First-principles data

Rb-Sr-Bi compound Rb₅Sr₂Bi₃ (I4/mmm) | r2SCAN | average volume per atom: 47.7 A^3/atom
Cd₄S₃Se (P3m1) | Stillinger-Weber (force field) | average volume per atom: 25.5 A^3/atom
Al3PAsSb (P3m1), +2% uniaxial strain along [11-20] | PBE | average volume per atom: 24.9 A^3/atom
MoTe2, sheet | PBE0@PBE | E_vac − E_VBM: 5.37 eV
Sc5GaN6 (C2/m) | PBE | direction-averaged hole mass m_h (harmonic mean): 0.433 m0
lead hafnium titanium oxide (Pb₂HfTiO₆) (R3m) | r2SCAN | conduction-band effective mass: 1.23 m0
rutile SnO₂ | PET-OMAD-S (machine-learned potential) | average volume per atom: 12.2 A^3/atom; vs observed: volume = 11.92 Å³/atom (diffraction)
tantalum aluminum carbide (Ta₂Al₃C₄) (P6₃/mmc), under 2.5 GPa pressure | PBEsol | average volume per atom: 10.9 A^3/atom